With B3PW91, we obtain for GeO₈SiSn₂ (I4̄m2) a calculated Eg (direct) of 3.831 eV.
With mBJ, we obtain for AgGeP (R3m) a calculated Eg (direct) of 1.618 eV.
Calculations on AgB₂CuS₄ (I4̄) with DFT (PBEsol) yield a polycrystalline P-wave velocity of 6.286 km/s, a transverse elastic wave velocity in the polycrystal of 3.225 km/s and a Debye temperature (elastic) of 438.6 K.
With DFT-LDA, we obtain for PtNiCuAl3 (P4mm) a ΔEf of -0.63 eV per atom.
Calculations on AlW₂ (I4/mcm) with HSE12s yield an electronic DOS in a window of about ±0.2 eV centered on the Fermi energy of 0.364 states/eV per atom, an arithmetic mean of the Voigt and Reuss shear moduli of 128.6 GPa, a Young's modulus (Voigt–Reuss–Hill average) of 331.9 GPa, an elastic stiffness constant C11 of 406.0 GPa, an elastic stiffness constant C12 of 231.0 GPa and an elastic stiffness constant C13 of 164.6 GPa.
Calculations on Mg2GeO4 (Cmc21) with MACE-MPA-0+D3(BJ) (machine-learned potential) yield a lowest Γ-point phonon frequency excluding acoustic modes (imaginary reported as negative) of 65.92 cm-1.
With DFT-LDA, we obtain for HfZr2Au (P4/mmm) a volume per atom of 20.0 Å³/atom.
With DFT-LDA, we obtain for Sr2HgGe (I4/mmm) a calculated energy gap of 0.00 eV.
Experimentally, TlPO4 (Cmcm) has a volume of 12.73 Å³/atom (diffraction). Calculations on TlPO4 (I-4) with HSE06 hybrid DFT (remark: doubtful: it relaxed to a cell whose proportions differ from the given one's by over 8%) yield a volume per atom of 18.0 Å³/atom.
Calculations on Ga4N2PAs (P3m1) with WC yield an electronic DOS in a window of about ±0.2 eV centered on the Fermi energy of 0.064 states/eV per atom.
With HSE12s, we obtain for ruthenium diselenide (RuSe₂) (P4₂/mnm) (remark: without LO-TO splitting) a highest-frequency Γ mode without LO–TO splitting of 296 cm-1.
With DFT (PBEsol), we obtain for GeMg₂PbSb₄ (I4̄) (remark: doubtful: the gap is so narrow that the bands may be crossed or inverted) a calculated energy gap of 0.04 eV.